r²SCAN predicts that cubic Pd3V (Pm-3m) has a phonon free energy F_ph(50 K) of 27 meV per atom, a phonon free energy F_ph(100 K) of 24 meV per atom, a phonon free energy F_ph(200 K) of 4 meV per atom, a phonon free energy F_ph(298 K) of -27 meV per atom, a phonon free energy F_ph(600 K) of -166 meV per atom and a phonon free energy F_ph(1000 K) of -410 meV per atom.
r2SCAN + spin-orbit coupling gives rhombohedral indium triphosphide (InP3) (R-3m) (remark: The undoped crystal's own electrons and holes change the coefficient by 10 μV/K or more up to 10²¹ per cm³ at 300 K, up to 10²¹ at 600 K and up to 10²¹ at 900 K, and the second set's often at heavier doping and lower temperature too. Those values hang on the overlap, and on giving electrons and holes the same relaxation time. r2SCAN can close a real gap. HSE06 gives these bands no gap) an intrinsic conductivity normalised by the relaxation time τ at room temperature of 61 ×10¹⁸ per Ω m s, an intrinsic conductivity normalised by the relaxation time τ at 600 K of 64 ×10¹⁸ per Ω m s and an intrinsic conductivity normalised by the relaxation time τ at 900 K of 68 ×10¹⁸ per Ω m s.
HSE06 + spin-orbit coupling predicts that hole-type charge carriers in orthorhombic rubidium difluorophosphate (RbPO2F2) (Pnma) (remark: The holes are so heavy that they may hop rather than move in bands, which the calculation assumes) has a thermopower S with 1e+18 carriers/cm³ at room temperature of 775 uV/K, a thermopower S with 1e+19 carriers/cm³ at room temperature of 576 uV/K, a thermopower S with 1e+20 carriers/cm³ at room temperature of 378 uV/K and a thermopower S with 1e+21 carriers/cm³ at room temperature of 177 uV/K.
r2SCAN + spin-orbit coupling gives holes in PbTaF7 (P21/m) a thermopower S with 1e+18 carriers/cm³ at 900 K of 769 uV/K, a thermopower S with 1e+19 carriers/cm³ at 900 K of 571 uV/K, a thermopower S with 1e+20 carriers/cm³ at 900 K of 373 uV/K and a thermopower S with 1e+21 carriers/cm³ at 900 K of 176 uV/K.
r2SCAN + spin-orbit coupling gives n-type carriers in trigonal mercuric telluride (HgTe) (P3221) (remark: The undoped crystal's own electrons and holes change the coefficient by 10 μV/K or more up to 10¹⁹ per cm³ at 900 K, and the second set's often at heavier doping and lower temperature too. Those values hang on the gap, and on giving electrons and holes the same relaxation time. r2SCAN usually makes a gap too narrow. HSE06 gives these bands a gap of 0.89 eV) a thermopower S with 1e+18 carriers/cm³ at 900 K of -362 uV/K, a thermopower S with 1e+19 carriers/cm³ at 900 K of -424 uV/K, a thermopower S with 1e+20 carriers/cm³ at 900 K of -253 uV/K and a thermopower S with 1e+21 carriers/cm³ at 900 K of -105 uV/K.
r²SCAN predicts that CaCN2 (R-3m) (at 300 K) has an upper cut-off frequency enclosing 50% of the integrated spectral thermal conductivity κ(ω) of 119 cm⁻¹ and an upper cut-off frequency enclosing 90% of the integrated spectral thermal conductivity κ(ω) of 222 cm⁻¹.
r²SCAN predicts that tetragonal CdS2Zn (P-4m2) has a frequency of the most intense IR-active phonon of 244 cm⁻¹, an integrated IR intensity (strongest peak) of 711 km/mol, a total IR intensity of 1116 km/mol and a highest LO frequency of the IR-active modes of 320 cm⁻¹.
r2SCAN and r2SCAN+rVV10 predicts that MgCd3Te4 (P-43m) (remark: signs depend on the cell's orientation) has an electronic EO coefficient r41^el of -3.83 pm/V.
r²SCAN gives cubic cobalt arsenic sulfide (CoAsS) (P213) a frequency of the most intense IR-active phonon of 357 cm⁻¹, an integrated IR intensity (strongest peak) of 390 km/mol, a total IR intensity of 918 km/mol and a highest LO frequency of the IR-active modes of 400 cm⁻¹.
As measured, HfO2 (phase not stated) has an electronic permittivity of 4 (from refractive index squared) and a refractive index of 2.08 (at 600 nm, 298 K). r²SCAN predicts that cotunnite hafnium dioxide has an electronic dielectric constant of 5.32, an ionic contribution to the dielectric constant of 21.0, a refractive index n of 2.31, a linear birefringence of 0.029, a sub-gap reflectivity R of 0.156 and an α_el of 4.19 Å³ per formula unit.
Measurements on GaS (P63/mmc) find a thermal conductivity of 10 W/(m K) (single crystal, in the basal plane, 295 K, steady-state heat flow). r2SCAN+rVV10 predicts that beta-gallium(II) sulfide (T = 300 K) has a κ_L along a of 39 W/mK, a κ_lat (b axis) of 39 W/mK and a phonon thermal conductivity parallel to c of 2.2 W/mK.
HSE06 + spin-orbit coupling gives hole-type charge carriers in hexagonal CaOSeZn (P63mc) a thermopower S with 1e+18 carriers/cm³ at room temperature of 441 uV/K, a thermopower S with 1e+19 carriers/cm³ at room temperature of 250 uV/K, a thermopower S with 1e+20 carriers/cm³ at room temperature of 102 uV/K and a thermopower S with 1e+21 carriers/cm³ at room temperature of 44 uV/K.
r2SCAN + spin-orbit coupling gives electrons in Cu2ZnSnS4 (I-4) (remark: The undoped crystal's own electrons and holes change the coefficient by 10 μV/K or more up to 10¹⁸ per cm³ at 600 K and up to 10¹⁹ at 900 K, and the second set's often at heavier doping and lower temperature too. Those values hang on the gap, and on giving electrons and holes the same relaxation time. r2SCAN usually makes a gap too narrow. HSE06 gives these bands a gap of 1.32 eV) a thermopower S with 1e+18 carriers/cm³ at room temperature of -233 uV/K, a thermopower S with 1e+19 carriers/cm³ at room temperature of -87 uV/K and a thermopower S with 1e+20 carriers/cm³ at room temperature of -40 uV/K.
r2SCAN and r2SCAN+rVV10 gives orthorhombic GeHgSe4Sr (Ama2) a refractive index for light polarized along the a axis of 2.382, a n (E ∥ b) of 2.551 and a refractive index for polarisation parallel to the c-axis of 2.851.
r²SCAN predicts that monoclinic N3PSi (P21) has an average ħω_LO of 117 meV.
r²SCAN gives Na2C2O4 (P21/c) a square root of the a-axis mean-square displacement of Na at 298 K of 0.136 angstrom, a b-axis RMS displacement of Na at 298 K of 0.120 angstrom, a root mean square atomic displacement (Na, ∥ c, 298 K) of 0.123 angstrom, a square root of the a-axis mean-square displacement of C at 298 K of 0.109 angstrom, a b-axis RMS displacement of C at 298 K of 0.101 angstrom and a root mean square atomic displacement (C, ∥ c, 298 K) of 0.096 angstrom.
r2SCAN+rVV10 predicts that monoclinic CdCu2GeSTe3 (Cm) has an average on-site IFC (Cu) of 67 N/m, an average on-site IFC (Cd) of 78 N/m, an average on-site IFC (Ge) of 166 N/m, an average on-site IFC (Te) of 125 N/m and an average on-site IFC (S) of 136 N/m.
r2SCAN+rVV10 gives monoclinic As3Cs6In (P21/m) a square root of the a-axis mean-square displacement of Cs at 298 K of 0.176 angstrom, a b-axis RMS displacement of Cs at 298 K of 0.167 angstrom, a root mean square atomic displacement (Cs, ∥ c, 298 K) of 0.175 angstrom, a square root of the a-axis mean-square displacement of In at 298 K of 0.129 angstrom, a b-axis RMS displacement of In at 298 K of 0.124 angstrom and a root mean square atomic displacement (In, ∥ c, 298 K) of 0.126 angstrom.
r2SCAN+rVV10 and r2SCAN predicts that monoclinic BaO4Sb2 (C2/m) has a Fröhlich α (electrons) of 4.46, an electron polaron binding energy E_p of 225 meV, an α_h of 5.04, a polaron binding energy for holes of 240 meV and an average ħω_LO of 46 meV.
r²SCAN predicts that orthorhombic magnesium silicon phosphide (MgSiP2) (Pna21) (T = 600 K) has a heat-carrier mean free path (median) of 89 nm, a median phonon group velocity (heat-carrying modes) of 3.7 km/s and a κ-weighted median phonon relaxation time of 19 ps.
HSE predicts that cubic titanium(IV) pyrophosphate (TiP2O7) (Pa-3) has an electronic dielectric constant of 3.09, a refractive index n of 1.76, a linear birefringence of 0.000, a sub-gap reflectivity R of 0.076 and an α_el of 13.2 Å³ per formula unit.
r²SCAN predicts that triclinic CuF6Pt (P-1) has an average on-site IFC (Cu) of 205 N/m, an average on-site IFC (Pt) of 802 N/m and an average on-site IFC (F) of 158 N/m.
r²SCAN predicts that tetragonal Dy4FNa5O16Si4 (I-4) has a one-dimensional r.m.s. amplitude of vibration of sodium atoms at 298 K of 0.126 angstrom, a one-dimensional r.m.s. amplitude of vibration of dysprosium atoms at 298 K of 0.066 angstrom, a one-dimensional r.m.s. amplitude of vibration of silicon atoms at 298 K of 0.065 angstrom, a one-dimensional r.m.s. amplitude of vibration of oxygen atoms at 298 K of 0.089 angstrom and a one-dimensional r.m.s. amplitude of vibration of fluorine atoms at 298 K of 0.101 angstrom.
HSE06 + spin-orbit coupling predicts that hole-type charge carriers in monoclinic F2In (C2/c) has a thermopower S with 1e+18 carriers/cm³ at 900 K of 682 uV/K, a thermopower S with 1e+19 carriers/cm³ at 900 K of 484 uV/K, a thermopower S with 1e+20 carriers/cm³ at 900 K of 287 uV/K and a thermopower S with 1e+21 carriers/cm³ at 900 K of 100 uV/K.